DFT results

At the LDA level, the (11$\bar{2}$0) surface plane of Al$_2$WO$_6$ in P$\bar{3}$1m (9.5 Å thick) shows a conduction band minimum below the vacuum level of 5.3 eV. At the GGA-PBEsol level, MnIr4 in I4/m (remark: not the ground state) shows a near-Fermi-level density of states (DOS, window half-width ≈ 0.2 eV) of 1.017 states/eV per atom, a degree of spin polarisation around E$_F$ of 10.85 %, an arithmetic mean of the Voigt and Reuss shear moduli of 208.8 GPa, a Young's modulus (Voigt–Reuss–Hill average) of 510.6 GPa, an elastic constant C$_{11}$ of 553.6 GPa and an elastic constant C$_{12}$ of 162.1 GPa. According to HSE, cobaltous chromate in Cmcm has a unit-cell edge length a of 5.460 angstrom, a unit-cell edge length b of 8.343 angstrom, a unit-cell edge length c of 6.398 angstrom, a mass density of 3.986 g/cm^3, a ⟨d$_{NN}$⟩ of 1.695 angstrom and a shortest nearest-neighbor distance of 1.594 angstrom. In experiments on it, a = 5.524, b = 8.308, c = 6.234 Å (diffraction, on the paper's own axes). In experiments on CoCrO4 (phase not stated), the density is 4 g/cm³ (298 K). At the GGA-PBEsol level, La substituting for Y (next to 2 Pt, 1 S and 3 Se) in Y$_4$PtSe$_2$S in P2/m (1/16 substitution) shows a near-Fermi-level density of states (DOS, window half-width ≈ 0.4 eV) of 0.533 states/eV per atom. According to LDA, Au substituting for Mg in MgLaNO in Pmc21 (1 in 8) (remark: doubtful: it includes the strain energy of another functional's geometry) has a ΔE$_{sub}$ of 3.2 eV. At the r²SCAN level, In substituting for Pb (site 1 of 3) in Pb$_6$S$_2$Se$_3$Te in P$\bar{3}$m1 (1/24 substitution) shows a calculated gap between the highest occupied and lowest unoccupied levels of 0.000 eV. According to HSE, the (010) surface plane of Ta$_5$Sn in Cmmm (6.8 Å thick) has a WF of 5.1 eV. According to MS-PBEl, the (010) surface plane of Au$_4$InSn$_2$ in Pbam (15.6 Å thick) has a calculated energy band gap of 0.0 eV. At the GGA-PBEsol level, Nb$_4$AgAu$_{11}$ in Amm2 (pair arrangement: intermediate) shows a near-Fermi-level density of states (DOS, window half-width ≈ 0.4 eV) of 0.541 states/eV per atom and a pair binding energy (negative = bound) of -0.009 eV. According to r²SCAN, a neutral vacancy on the Hf sublattice (12-fold site) in Hf$_5$Se$_4$ in I4/m (27 atoms per supercell) has a near-Fermi-level density of states (DOS, window half-width ≈ 0.4 eV) of 0.491 states/eV per atom. At the r²SCAN+rVV10 level, neutral B on the Ge site in Co$_6$BGe$_2$ in P$\bar{6}$2m (27 atoms per supercell) shows a near-Fermi-level density of states (DOS, window half-width ≈ 0.4 eV) of 0.739 states/eV per atom, a degree of spin polarisation around E$_F$ of -67.00 %, a net spin magnetisation per cell of 22.73 μB and a largest on-site spin moment of 1.496 μB. At the PET-OMAD-S (machine-learned potential) level, trigonal AuPd₂Te₆ in P3̄1m, no. 162 shows an elastic constant C$_{44}$ of 42.41 GPa, a VRH Poisson's ratio of 0.320, a longitudinal wave speed c$_L$ in a polycrystal of 3.559 km/s, a v$_t$ (polycrystal) of 1.830 km/s and a Debye temperature from elastic constants of 210.7 K.